Computed values

compound & space group & system & functional & remark & result & experimental value \\
\hline
Na$_2$H$_2$SbI & #6 & - & PW91 & - & electron effective mass 0.11 m_e & - \\
SnGe$_2$Si$_3$N$_8$ & #6 & ε_[100] = -2%, uniaxial & GGA-PBEsol & - & cell volume per atom 11.9 Å^3/atom & - \\
B2 ScAg & Pm-3m & - & PET-OMAD-S (machine-learned potential) & - & cell volume per atom 19.3 Å^3/atom & volume = 19.86 Å³/atom (diffraction) \\
In$_2$AlN$_2$As & #156 & - & PET-MAD-S 1.6 (machine-learned potential) & - & cell volume per atom 17.5 Å^3/atom & - \\
cubic RbPbI$_3$ & #221 & - & r²SCAN & doubtful: it includes the strain energy of another functional's geometry & E$_{form}$ -1.24 eV per atom & - \\
tetragonal WB & - & (001)-plane biaxial strain: -2% & LDA & - & mean density of states in a window of roughly ±0.2 eV centred on E$_F$ 0.291 states/eV per atom; average in-plane stress (σ$_{xx}$ + σ$_{yy}$)/2 (tensile > 0) -13.63 GPa & - \\
TiMoRe$_2$ & #225 & (110)-plane biaxial strain: -2% & SCAN & - & mean density of states in a window of roughly ±0.2 eV centred on E$_F$ 0.298 states/eV per atom; average electron speed at the Fermi level 4.473 10⁵ m/s; E$_{strain}$ 22.63 meV atom⁻¹; average in-plane stress (σ$_{xx}$ + σ$_{yy}$)/2 (tensile > 0) -12.44 GPa & - \\
CuAu-type InGaP$_2$ & - & (001)-plane biaxial strain: -1% & GW (G₀W₀@PBE) & - & calculated band gap 1.40 eV & unstrained Ga0.5In0.5P (alloy, F-43m): band gap = 1.85 eV (direct) \\
GeSi3 & Cm & -2% uniaxial strain along [001] & PBE0 & - & calculated lowest direct band-gap energy E$_{dir}$ 1.649 eV & - \\
TiTaNbN$_3$ & #25 & - & TPSS & doubtful: it includes the strain energy of another functional's geometry & E$_{form}$ -1.30 eV per atom & - \\
ZnS & #186 & (0001)-plane biaxial strain: -1.6% & PET-MAD-S 1.6+D3(BJ) (machine-learned potential) & - & cell volume per atom 18.9 Å^3/atom & unstrained ZnS (16-layer polytype, P63mc): volume = 19.78 Å³/atom (diffraction) \\
GaAlAsBi & #24 & constrained to the GaAlAsSb lattice & r²SCAN & - & nearest-neighbor distance averaged over all atoms 2.505 angstrom; average distance from the Bi site to its 4 nearest neighbors 2.686 angstrom & - \\
SrTiO3 & P4mm & - & GGA-PBE & - & electron effective mass 0.59 m_e & SrTiO3 (phase not stated): electron mass = 5.1 m_e (7.5e+19 carriers per cm³, 4.2 K, density-of-states, all ellipsoids, n-type hydrogen-reduced, magnetic susceptibility) \\
Pb2SSe & P4/nmm & +2.25% shear strain between [100] and [001] & rVV10 & - & calculated band gap 0.23 eV & unstrained PbS0.5Se0.5 (alloy, Fm-3m): band gap = 0.33 eV (300 K) \\
CuMnV$_2$Te$_7$ & #5 & - & GGA-PBEsol & - & magnetic moment 0.40 μB per atom & - \\
Pb$_2$TiSnO$_6$ & #123 & at a pressure of 8 GPa & GGA-PBEsol & - & cell length a 5.569 angstrom; c-axis length 3.958 angstrom; crystallographic density D$_x$ 9.157 g/cm^3; nearest-neighbor distance averaged over all atoms 2.110 angstrom; minimum first-shell coordination distance d$_{min}$ of O 1.918 angstrom; d$_{max}$ from O to its first coordination shell 2.020 angstrom & - \\
ZrTaTi$_2$Ge$_2$Si$_6$ & #5 & - & r²SCAN & - & mean density of states in a window of roughly ±0.4 eV centred on E$_F$ 0.262 states/eV per atom & - \\
LuScO$_2$Cl$_2$ & #99 & - & PBE+D3(BJ) & - & E$_{form}$ -3.09 eV per atom & - \\
Hf$_2$TiS$_3$Se$_3$ & - & atomically thin sheet & HSE & - & IP 6.11 eV & - \\
Ga$_2$Se$_3$ & #167 & at a pressure of 2 GPa & GGA-PBEsol & - & cell volume per atom 20.7 Å^3/atom & Ga2Se3 (Cc) at ambient pressure: volume = 24.56 Å³/atom (diffraction) \\
TiWNi$_2$ & #123 & constrained to the TiWRu$_2$ lattice & GGA-PBEsol & - & calculated band gap 0.00 eV & - \\
gamma-Si$_3$N$_4$ & #227 & (001)-plane biaxial strain: -0.5% & GGA-PBEsol & - & E$_{strain}$ 0.799 meV atom⁻¹; average in-plane stress (σ$_{xx}$ + σ$_{yy}$)/2 (tensile > 0) -3.036 GPa & - \\
Sr$_2$ZrTiO$_6$ & #99 & - & PW91+U & doubtful & m$_h$* (harmonic average over directions) 1.329 m_e & - \\
MoS$_2$ & #166 & - & non-SCC DFTB+LJ (tight binding) & doubtful: it includes the strain energy of another functional's geometry & relative energy E$_{rel}$ (reference: R3m structure) 380.0 meV atom⁻¹ & - \\
Hf$_2$Zr$_3$C$_5$ & #166 & - & PET-OMAD-S (machine-learned potential) & - & VRH shear modulus G 149.3 GPa; aggregate Young's modulus Y (VRH) 367.4 GPa; c$_{11}$ 417.4 GPa; c$_{12}$ 118.5 GPa; c$_{13}$ 144.6 GPa; c$_{33}$ 391.8 GPa & - \\
LiNiO6Br & P312 & on the lattice of LiNiO6I & GGA-PBE & doubtful & average distance from the Br site to its 6 nearest neighbors 1.843 angstrom & - \\
BeZnS2 & P3m1 & - & GGA-PBEsol & - & θ$_D$ from the mean sound velocity 465.8 K & - \\
SnGeSe2 & Cmc21 & - & rev-vdW-DF2 & doubtful: the gap is so narrow that the bands may be inverted & m$_h$* (harmonic average over directions) 0.296 m_e & - \\
ScPb$_2$NbO$_6$ & #38 & - & GGA-PBEsol & - & cell length a 8.033 angstrom; cell length b 5.794 angstrom; c-axis length 5.894 angstrom; crystallographic density D$_x$ 7.848 g/cm^3; nearest-neighbor distance averaged over all atoms 2.031 angstrom; d$_{max}$ from Pb to its first coordination shell 2.450 angstrom & - \\
Ru$_3$Ge & #221 & - & PET-OMat-S (machine-learned potential) & - & E$_{form}$ 0.22 eV per atom & - \\
Pb$_2$ZrTiO$_6$ & #99 & (001)-plane biaxial strain: +1.2% & HSE & - & calculated band gap 2.99 eV & - \\
CoFe & Pm-3m & - & GGA-PBEsol & - & Poisson's ratio ν$_H$ in the Hill approximation 0.302; polycrystalline longitudinal sound velocity 6.331 km s⁻¹; aggregate shear-wave velocity V$_S$ 3.374 km s⁻¹; θ$_D$ from the mean sound velocity 505.5 K & - \\